First-principles data

Q: What does PBE give for Al2 Ga1 N2 P1 (#156)?
A: The D(E) averaged from about 0.2 eV below to about 0.2 eV above E$_F$ is 0.095 states/eV per atom.

Task: estimate the r2SCAN result for C1 Y2 (#166).
Answer: D(E) averaged from about 0.2 eV below to about 0.2 eV above E$_F$ 0.772 states/eV per atom, Fermi-surface average of v$_F$ 2.292 10⁵ m/s, polarization-averaged intraband plasma energy 2.311 eV, ab-plane unscreened plasma frequency 2.646 eV, ħω_p,c 1.421 eV and orientationally averaged ρλ figure of merit 21.18 10⁻¹⁶ Ω m²

Task: estimate the optB88-vdW result for In2 Li1 Pd1 (#225).
Answer: D(E) averaged from about 0.2 eV below to about 0.2 eV above E$_F$ 0.284 states/eV per atom and Fermi-surface average of v$_F$ 10.91 10⁵ m/s

Task: estimate the vdW-DF-cx result for AgCu2Sb (P-6m2).
Answer: D(E) averaged from about 0.2 eV below to about 0.2 eV above E$_F$ 0.448 states/eV per atom and Fermi-surface average of v$_F$ 8.584 10⁵ m/s

Task: estimate the PBEsol result for Ge4 V1 W1 (#123).
Answer: D(E) averaged from about 0.2 eV below to about 0.2 eV above E$_F$ 0.376 states/eV per atom, polarization-averaged intraband plasma energy 3.517 eV, ab-plane unscreened plasma frequency 4.013 eV, ħω_p,c 2.210 eV, orientationally averaged ρλ figure of merit 17.88 10⁻¹⁶ Ω m² and (ρλ)_ab 13.89 10⁻¹⁶ Ω m²

Q: What does vdW-DF2 give for L12 AuCu$_3$ (pressurized to 8 GPa)?
A: The D(E) averaged from about 0.2 eV below to about 0.2 eV above E$_F$ is 0.286 states/eV per atom.

Q: What does PBEsol give for ZrHfC2 (P-6m2)?
A: The D(E) averaged from about 0.2 eV below to about 0.2 eV above E$_F$ is 0.144 states/eV per atom, the polarization-averaged intraband plasma energy is 4.056 eV, the ab-plane unscreened plasma frequency is 3.551 eV, the ħω_p,c is 4.911 eV, the orientationally averaged ρλ figure of merit is 23.11 10⁻¹⁶ Ω m² and the (ρλ)_ab is 28.20 10⁻¹⁶ Ω m².

Task: estimate the MS2 result for alpha-Sn (Fd-3m).
Answer: D(E) averaged from about 0.2 eV below to about 0.2 eV above E$_F$ 0.041 states/eV per atom

Experiment gives unstrained TaC (Fm-3m) a plasma energy of 7.9 eV (fit to optical phase data).
Q: What does PBEsol give for rock salt TaC (#225) ((001) biaxial strain, ε = -0.8%)?
A: The D(E) averaged from about 0.2 eV below to about 0.2 eV above E$_F$ is 0.309 states/eV per atom, the Fermi-surface average of v$_F$ is 9.693 10⁵ m/s, the polarization-averaged intraband plasma energy is 8.407 eV, the ab-plane unscreened plasma frequency is 8.442 eV, the ħω_p,c is 8.338 eV and the orientationally averaged ρλ figure of merit is 6.819 10⁻¹⁶ Ω m².

Q: What does rev-vdW-DF2 give for Ta1 W2 (#139)?
A: The D(E) averaged from about 0.2 eV below to about 0.2 eV above E$_F$ is 0.399 states/eV per atom and the Fermi-surface average of v$_F$ is 7.835 10⁵ m/s.

Task: estimate the r2SCAN+rVV10 result for C1 V2 (#164).
Answer: D(E) averaged from about 0.2 eV below to about 0.2 eV above E$_F$ 0.395 states/eV per atom

Q: What does r2SCAN give for hexagonal WC (+2.4% uniaxial deformation along [0001])?
A: The D(E) averaged from about 0.2 eV below to about 0.2 eV above E$_F$ is 0.116 states/eV per atom, the elastic strain energy is 16.66 meV atom⁻¹ and the uniaxial stress σ (positive in tension) is 21.11 GPa.